How well do first-principles methods describe Li(NH3)B3H8 (Cc)?

Volume: calculated: r2SCAN+rVV10 8.42 Å³/atom | experiment: 9.41 Å³/atom (200 K, diffraction)